DFT results

| Crystal | Symmetry | System | expt. | Functional | Remark | Result |
|---|---|---|---|---|---|---|
| Pb2HgSSe2 | Cmc2_1 | - | - | SevenNet-l3i5 (machine-learned potential) | - | shear modulus (Hill average) 11.78 GPa; Young's modulus (Hill average) 29.58 GPa; Poisson's ratio (Hill average) 0.256; longitudinal speed of sound in a polycrystal 2.160 km/s; transverse speed of sound in a polycrystal 1.237 km/s; elastic Debye temperature 133.3 K |
| RbTl3I4 | Cmmm | - | - | r2SCAN meta-GGA | - | shear modulus (Hill average) 6.00 GPa; Young's modulus (Hill average) 15.86 GPa; Poisson's ratio (Hill average) 0.321; longitudinal speed of sound in a polycrystal 2.034 km/s; transverse speed of sound in a polycrystal 1.045 km/s |
| Zn4SSe3 | P3m1 | - | - | DFT (PBEsol) | - | shear modulus (Hill average) 29.15 GPa; Young's modulus (Hill average) 76.48 GPa; elastic constant C11 108.7 GPa; elastic constant C12 51.42 GPa; elastic constant C13 39.91 GPa |
| In3NP2 | P3m1 | - | - | DFT (PBEsol) | - | shear modulus (Hill average) 31.03 GPa; Young's modulus (Hill average) 82.10 GPa; elastic constant C11 120.1 GPa; elastic constant C12 53.79 GPa; elastic constant C13 49.75 GPa; elastic constant C33 150.4 GPa |
| CaYSeS | R3m | - | - | SevenNet-0 (machine-learned potential) | - | shear modulus (Hill average) 32.68 GPa; Young's modulus (Hill average) 84.29 GPa; elastic constant C11 110.1 GPa; elastic constant C12 42.53 GPa; elastic constant C13 51.24 GPa; elastic constant C33 92.02 GPa |
| CoCuBi3 | P63mc | - | - | MACE-MPA-0 (machine-learned potential) | - | shear modulus (Hill average) 18.21 GPa; Young's modulus (Hill average) 49.75 GPa; elastic constant C11 82.34 GPa; elastic constant C12 50.36 GPa; elastic constant C13 54.54 GPa; elastic constant C33 74.44 GPa |
| PtPd3 | Cmmm | - | - | PET-OMat-S (machine-learned potential) | - | shear modulus (Hill average) 44.95 GPa; Young's modulus (Hill average) 124.7 GPa; Poisson's ratio (Hill average) 0.388; longitudinal speed of sound in a polycrystal 4.191 km/s; transverse speed of sound in a polycrystal 1.796 km/s; elastic Debye temperature 243.3 K |
| La3Cu7Pd2 | R-3m | - | - | PET-OMat-S (machine-learned potential) | - | shear modulus (Hill average) 25.00 GPa; Young's modulus (Hill average) 68.55 GPa; elastic constant C11 121.7 GPa; elastic constant C12 77.36 GPa; elastic constant C13 65.59 GPa; elastic constant C33 137.9 GPa |
| CrRh2Ni9 | P4/mmm | - | - | DFT-LDA | doubtful | shear modulus (Hill average) 113.0 GPa; Young's modulus (Hill average) 297.1 GPa; elastic constant C11 362.8 GPa; elastic constant C12 223.2 GPa; elastic constant C13 217.8 GPa; elastic constant C33 356.1 GPa |
| La2BiTe | Cmme | - | - | PET-OMat-S (machine-learned potential) | - | shear modulus (Hill average) 22.77 GPa; Young's modulus (Hill average) 59.07 GPa; highest zone-centre vibration of the computed cell 131.7 cm⁻¹; energy relative to the I41/amd order 1.648 meV/atom; Poisson's ratio (Hill average) 0.297; longitudinal speed of sound in a polycrystal 3.315 km/s |
| Pd2F5 | C2/c | - | - | PET-OMat-S (machine-learned potential) | - | shear modulus (Hill average) 13.85 GPa; Young's modulus (Hill average) 37.91 GPa; Poisson's ratio (Hill average) 0.368; longitudinal speed of sound in a polycrystal 3.576 km/s; transverse speed of sound in a polycrystal 1.632 km/s; elastic Debye temperature 227.0 K |
| C7H3F2As | P2_1/m | - | - | rVV10 | - | shear modulus (Hill average) 3.30 GPa; Young's modulus (Hill average) 8.90 GPa; Poisson's ratio (Hill average) 0.349 |
| Ca2PbCl6 | P-31m | - | - | PET-OMat-S+D3(BJ) (machine-learned potential) | - | shear modulus (Hill average) 8.87 GPa; Young's modulus (Hill average) 22.70 GPa; elastic constant C11 45.74 GPa; elastic constant C12 13.23 GPa; elastic constant C13 9.79 GPa; elastic constant C33 16.84 GPa |
| ZrMnO4 | P2_1/c | - | - | MACE-MPA-0 (machine-learned potential) | - | shear modulus (Hill average) 79.63 GPa; Young's modulus (Hill average) 203.8 GPa; Poisson's ratio (Hill average) 0.280; longitudinal speed of sound in a polycrystal 7.195 km/s; transverse speed of sound in a polycrystal 3.980 km/s; elastic Debye temperature 583.7 K |
| MgP2O6 | P-31m | on the lattice of MgAs2O6 | - | r2SCAN meta-GGA | - | shear modulus (Hill average) 81.10 GPa; Young's modulus (Hill average) 188.8 GPa; elastic constant C11 307.5 GPa; elastic constant C12 72.17 GPa; elastic constant C13 -0.48 GPa |
| Au2Se | Cmcm | - | - | DFT (PBEsol) | - | shear modulus (Hill average) 12.38 GPa; Young's modulus (Hill average) 34.13 GPa; Poisson's ratio (Hill average) 0.379; longitudinal speed of sound in a polycrystal 2.316 km/s; transverse speed of sound in a polycrystal 1.023 km/s; elastic Debye temperature 122.5 K |
| CaCo2Sn7 | I4/mmm | - | - | MACE-MPA-0 (machine-learned potential) | - | shear modulus (Hill average) 25.48 GPa; Young's modulus (Hill average) 67.76 GPa; elastic constant C11 102.5 GPa; elastic constant C12 55.92 GPa; elastic constant C13 42.39 GPa; elastic constant C33 110.2 GPa |
| Pb5SSe4 | Immm | - | - | SevenNet-0 (machine-learned potential) | - | shear modulus (Hill average) 19.35 GPa; Young's modulus (Hill average) 50.49 GPa; Poisson's ratio (Hill average) 0.304; longitudinal speed of sound in a polycrystal 2.972 km/s; transverse speed of sound in a polycrystal 1.576 km/s; elastic Debye temperature 169.7 K |
| Ca5Al4Sn | P4/mmm | - | - | MACE-MPA-0 (machine-learned potential) | - | shear modulus (Hill average) 26.98 GPa; Young's modulus (Hill average) 64.97 GPa; elastic constant C11 55.56 GPa; elastic constant C12 24.43 GPa; elastic constant C13 28.41 GPa; elastic constant C33 55.78 GPa |
| ZnFe2O4 | I41/amd | - | ZnFe2O4 (Fd-3m): shear modulus = 62.5 GPa (single crystal, Hill average of ultrasonic elastic constants of Watanabe et al.), longitudinal speed of sound = 6.918 km/s (single crystal, Hill average of ultrasonic elastic constants of Watanabe et al.), transverse speed of sound = 3.743 km/s (Hill average of ultrasonic elastic constants of Li et al.), Debye temperature = 518.8 K (single crystal, from elastic constants, from ultrasonic elastic constants of Watanabe et al.) | MACE-MPA-0 (machine-learned potential) | doubtful | shear modulus (Hill average) 67.63 GPa; Young's modulus (Hill average) 177.1 GPa; Poisson's ratio (Hill average) 0.309; longitudinal speed of sound in a polycrystal 6.976 km/s; transverse speed of sound in a polycrystal 3.665 km/s; elastic Debye temperature 542.8 K |
| InGaBi2 | I-42d | - | - | PET-OMAD-S (machine-learned potential) | - | shear modulus (Hill average) 15.02 GPa; Young's modulus (Hill average) 39.66 GPa; elastic constant C11 49.22 GPa; elastic constant C12 30.79 GPa; elastic constant C13 30.50 GPa; elastic constant C33 48.52 GPa |
| CrNi5P | P4/mmm | - | - | MACE-MPA-0 (machine-learned potential) | - | shear modulus (Hill average) 83.66 GPa; Young's modulus (Hill average) 218.7 GPa; elastic constant C11 276.0 GPa; elastic constant C12 149.5 GPa; elastic constant C13 144.8 GPa; elastic constant C33 273.4 GPa |
| PtAgCuAl | Pmmm | - | - | PET-OMat-S (machine-learned potential) | - | shear modulus (Hill average) 40.84 GPa; Young's modulus (Hill average) 112.0 GPa; Poisson's ratio (Hill average) 0.372; longitudinal speed of sound in a polycrystal 4.249 km/s; transverse speed of sound in a polycrystal 1.920 km/s; elastic Debye temperature 262.9 K |
| C18H14N2O2S2 | P2_1/c | - | - | rVV10 | - | shear modulus (Hill average) 5.27 GPa; Young's modulus (Hill average) 14.30 GPa; Poisson's ratio (Hill average) 0.356 |